Simulation summary

Experimentally, FeAsS (P21/c) has a = 5.761, b = 5.684, c = 5.767 Å (single crystal, 298 K, single-crystal X-ray diffraction, on the paper's own axes) and a density of 6.07 g/cm³ (arsenopyrite, natural mineral). PBEsol predicts that arsenopyrite (FeAsS) has a unit-cell parameter a of 5.662 Å, a lattice parameter b of 5.592 Å, a unit-cell parameter c of 5.683 Å, a calculated density of 6.490 g cm⁻³, a mean NN distance of 2.223 Å and a lattice angle β of the conventional cell of 112.2 deg.
Experimentally, Ge3N4 (P63/m) has a = 8.032, c = 3.078 Å (β). PBEsol gives β-Ge$_{3}$N$_{4}$ a unit-cell parameter a of 8.055 Å and a unit-cell parameter c of 3.084 Å.
Experiment gives SiO2 (P42/mnm) a = 4.18, c = 2.667 Å (stishovite). PBE predicts that stishovite (SiO$_{2}$) (P4$_{2}$/mnm) has a unit-cell parameter a of 4.234 Å and a unit-cell parameter c of 2.693 Å.
r2SCAN+D3(BJ) predicts that ordered WSe$_{1.5}$Te$_{0.5}$ (C2/m) has a unit-cell parameter a of 27.48 Å, a lattice parameter b of 3.357 Å, a unit-cell parameter c of 5.805 Å, a calculated density of 9.262 g cm⁻³, a mean NN distance of 2.562 Å and a lattice angle β of the conventional cell of 101.4 deg.
PBEsol gives the Ga$_\text{Sb}$ defect in half-Heusler NiMnSb (1 of 8 replaced) a unit-cell parameter a of 5.776 Å, an average distance from the dopant site to its 4 nearest neighbors of 2.476 Å and a per-atom volume change ΔV/V$_{0}$ of -2.279 %.
r2SCAN+D3(BJ) predicts that ordered HfS$_{0.5}$Se$_{0.75}$Te$_{0.75}$ (P3m1) has a unit-cell parameter a of 3.792 Å and a unit-cell parameter c of 25.45 Å.
PBE gives TiGeSi (P2) a unit-cell parameter a of 4.931 Å, a lattice parameter b of 8.465 Å, a unit-cell parameter c of 5.002 Å and a lattice angle β of the conventional cell of 119.5 deg.
r2SCAN predicts that the Si$_\text{As}$ defect (site 1 of 2) in ordered InP$_{0.6}$As$_{0.4}$ (Cm) (16.7% Si doping) has a unit-cell parameter a of 14.05 Å, a lattice parameter b of 4.215 Å, a unit-cell parameter c of 10.36 Å, an average distance from the dopant site to its 4 nearest neighbors of 2.567 Å and a per-atom volume change ΔV/V$_{0}$ of -0.179 %.